Calculated properties

GaAlSb2 (space group R3m) by PET-OMat-S (machine-learned potential) → V/N 30.1 A^3/atom
GeSSe (space group P3m1, no. 156), under uniaxial strain of -2% in the [11$\bar{2}$0] direction by DFT-LDA → V/N 19.9 A^3/atom
alpha-gallium nitride, -1.5% (0001) biaxial strain by PET-OMat-S+D3(BJ) (machine-learned potential) → V/N 11.2 A^3/atom [experimental value: unstrained GaN (P63mc): volume = 11.52 Å³/atom (diffraction)]
germanium telluride (GeTe) (space group P6$_3$/mmc, no. 194) by DFT (PBEsol) → V/N 26.0 A^3/atom [experimental value: GeTe (Fm-3m): volume = 27.27 Å³/atom (diffraction)]
lithium metal (Li) (space group Fm$\bar{3}$m, no. 225) by MACE-MPA-0 (machine-learned potential) → V/N 20.0 A^3/atom [experimental value: volume = 21.35 Å³/atom (diffraction)]
Ag (space group Fm-3m) by r2SCAN meta-GGA → V/N 17.3 A^3/atom [experimental value: volume = 17.05 Å³/atom (293 K, diffraction)]
high quartz (silica) by DFT (PBEsol) → V/N 13.8 A^3/atom [experimental value: volume = 13.23 Å³/atom (diffraction)]
indium gallium arsenide (InGa$_2$As$_3$) (space group I$\bar{4}$m2, no. 119), +0.8% (001) biaxial strain by RPBE → V/N 27.2 A^3/atom
CdZnSc4O8 (space group F-43m) by RPBE → V/N 13.2 A^3/atom
K10N3I (space group P-6m2), +2.4% uniaxial strain along [0001] by CHGNet 0.3.0+D3(BJ) (machine-learned potential) → V/N 35.6 A^3/atom
rock salt yttrium nitride by SCAN → V/N 14.6 A^3/atom [experimental value: volume = 14.65 Å³/atom (diffraction)]
intermetallic Hf$_3$Pt (space group P6$_3$/mmc, no. 194) by DFT (PBE) → V/N 20.0 A^3/atom